compound  space group  case  functional  remark  result  experiment
BaSrRu2O6  Amm2  -  SevenNet-l3i5 (machine-learned potential)  -  Hill shear modulus 61.82 GPa; Young's modulus (Voigt–Reuss–Hill average) 161.3 GPa  -
La2FeAlO6  P4/mmm  -  MACE-MPA-0 (machine-learned potential)  without LO-TO splitting  highest phonon wavenumber at q = 0 (without LO–TO splitting) 592 cm⁻¹  -
Mo2SeTe3  -  sheet, +1% uniaxial strain in its plane, at right angles to a shortest lattice vector  Stillinger-Weber (force field)  -  total energy per atom referenced to zero strain 0.928 meV atom⁻¹; in-plane uniaxial stress (+ tensile, − compressive) 0.837 N/m  -
PtSSe  -  free-standing 2D crystal  GGA-PBEsol  -  a-axis length 3.612 Å; b-axis lattice constant 6.263 Å; avg. NN distance r_NN 2.414 Å; vertical distance between the top and bottom atoms 2.611 Å  -
rhombohedral Pt₃NiAl₄  No. 146  -  MACE-MPA-0 (machine-learned potential)  -  mean atomic volume 14.2 Å3/atom  -
orthorhombic Ga₄TeSeS₂  No. 38  -  GGA-PBEsol  -  total energy with respect to the Fmm2-ordered phase -8.949 meV atom⁻¹  -
rock-salt PbSe  Fm-3m  -  optB88-vdW  -  Poisson's ratio from the Hill-averaged bulk and shear moduli 0.268; polycrystalline longitudinal elastic wave velocity v_l 3.405 km/s; shear sound speed (polycrystalline) 1.917 km/s; Debye temperature Θ_D from the average sound velocity 203.7 K  Poisson's ratio = 0.28, longitudinal speed of sound = 3200 m/s, or 3.2 km/s (300 K, ultrasonic pulse-echo), transverse speed of sound = 1750 m/s, or 1.75 km/s (300 K, ultrasonic pulse-echo), Debye temperature = 138 K (cubic, single crystal)
Mg4NAsCl2  I-4m2  -  GGA-PBEsol  -  electron effective mass 0.20 m0  -
monoclinic YAlO₃  No. 12  -  MACE-MPA-0+D3(BJ) (machine-learned potential)  -  mean atomic volume 11.2 Å3/atom  YAlO3 (P63/mmc): volume = 12.34 Å³/atom (diffraction)
rhombohedral PbBi₂TiO₆  No. 146  (0001)-plane biaxial strain: +2%, cell clamped out of plane  r²SCAN  doubtful  electron effective mass 0.89 m0  -
NiAs-type ScTe  P63/mmc  +3% biaxial strain in the (0001) plane, other dimensions held  LDA  doubtful  Fermi velocity averaged over the Fermi surface 3.198 10⁵ m/s  -
hexagonal ordered W₀.₅Mo₀.₅S₂  No. 187  +2% strain along [11̄00], no Poisson relaxation  PBE+D3(BJ)  -  avg. NN distance r_NN 2.406 Å; shortest bond length from W to its first coordination sphere 2.409 Å; maximum first-shell bond length around tungsten 2.423 Å  -
triclinic Ag₂Ga₂SeS₃  No. 1  (001)-plane biaxial strain: +1.2%  PBE0  -  calculated band gap 0.00 eV  -
spinel Mg₂GeO₄  -  (110)-plane biaxial strain: +2%  HSE06@PBE  -  calculated direct gap E_g,dir 4.766 eV  Mg2GeO4 (spinel, Fd-3m): optical gap = 5.1 eV (film, spectroscopic ellipsometry)
monoclinic Ni₂Cu₅  No. 12  (001)-plane biaxial strain: +2.4%  GGA-PBEsol  -  average DOS within approximately ±0.2 eV of the Fermi level 0.540 states/eV per atom; total energy per atom referenced to zero strain 8.148 meV atom⁻¹; average in-plane stress (σ_xx + σ_yy)/2 (tensile > 0) 4.561 GPa  -
cubic CsGeCl₃  No. 221  same cell size and shape as CsGeBr₃  r²SCAN  without LO-TO splitting  highest phonon wavenumber at q = 0 (without LO–TO splitting) 108 cm⁻¹  unstrained CsGeCl3 (R3m): highest zone-centre phonon = 237 cm⁻¹ (powder, unpolarised Raman)